InGaSc2N4 (indium gallium scandium nitride) [R3m] / PBE / density 4.799 g/cm³ / mean distance to the nearest neighbour 2.065 Å / lattice constant a 3.436 Å / lattice constant c 33.55 Å / mean distance from the Sc site to its 4 nearest neighbours 2.107 Å
Sr2NiCoO6 (strontium nickel cobalt oxide) [P4/mmm] / PBEsol / energy of formation -1.7 eV per atom
ZnSnPSb [Pmm2] / PBE / volume 28 Å³ per atom
Pt [Fm-3m] / PBE / elastic constant C44 64.29 GPa / Poisson's ratio (Hill average) 0.398 / longitudinal speed of sound in a polycrystal 3.965 km/s / transverse speed of sound in a polycrystal 1.632 km/s / elastic Debye temperature 220.2 K [expt.: C44 76.5 GPa (single crystal, 300 K), Poisson's ratio 0.377 (cast), longitudinal speed of sound 4.131 km/s (298 K, quasi-isotropic), transverse speed of sound 1.76 km/s, Debye temperature 226 K (from elastic constants)]
Sn2SSe [Pmn21], +1% uniaxial strain along [001], other dimensions held / rev-vdW-DF2 / hole mass (harmonic mean over directions) 0.261 m_e / energy relative to the unstrained cell 0.258 meV/atom / uniaxial stress, positive in tension 0.365 GPa
Sn2GeSi [R3m] / r2SCAN / volume 28 Å³ per atom
In2GeSiO7 [Cm] / PBEsol (remark: doubtful) / hole mass (harmonic mean over directions) 2.295 m_e
HfZrN2 (hafnium zirconium nitride) [P4/mmm] / LDA (remark: doubtful: it includes the strain energy of another functional's geometry) / energy of formation -2.2 eV per atom
vacancy-ordered double perovskite Cs2HfI6, +2% (110) biaxial strain / PET-OMAD-S (machine-learned potential) / energy relative to the unstrained cell 2.150 meV/atom / mean in-plane stress, positive in tension 0.406 GPa
Au2Cu [P-3m1], +1.5% biaxial strain in the (0001) plane / PBE / lattice constant a 2.937 Å / lattice constant c 6.588 Å / density 15.44 g/cm³ / mean distance to the nearest neighbour 2.676 Å / shortest distance from Au to its first shell of neighbours 2.676 Å / longest distance from Au to its first shell of neighbours 2.977 Å
B1 CdS / PBE+D3(BJ) / volume 20 Å³ per atom [expt.: CdS (F-43m): volume 24.81 Å³/atom (diffraction)]
HfSeS [P-3m1], -1.5% (0001) biaxial strain / PBEsol0 / calculated smallest direct gap 2.306 eV
orthorhombic tridymite (SiO2) [C2221] / PBEsol / lattice constant a 5.001 Å / lattice constant b 8.877 Å / lattice constant c 8.315 Å / density 2.162 g/cm³ / mean distance to the nearest neighbour 1.615 Å / shortest distance from Si to another atom 1.610 Å [expt.: a = 5.034, b = 8.755, c = 8.212 Å (diffraction, on the paper's own axes), density 2.26 g/cm³ (α-tridymite, natural mineral)]
Bi3SbTe6, two-dimensional crystal, +1.6% equibiaxial in-plane strain / PBEsol (remark: doubtful) / hole mass (harmonic mean over directions) 0.496 m_e
orthorhombic Sr2Si, -0.75% (010) biaxial strain / PET-MAD-S 1.6 (machine-learned potential) / volume 33 Å³ per atom [expt.: unstrained Sr2Si (Pnma): volume 33.35 Å³/atom (diffraction)]
YSc2In2N5 (yttrium scandium indium nitride) [R-3m], +1% (11-20) biaxial strain / PBEsol / volume 12 Å³ per atom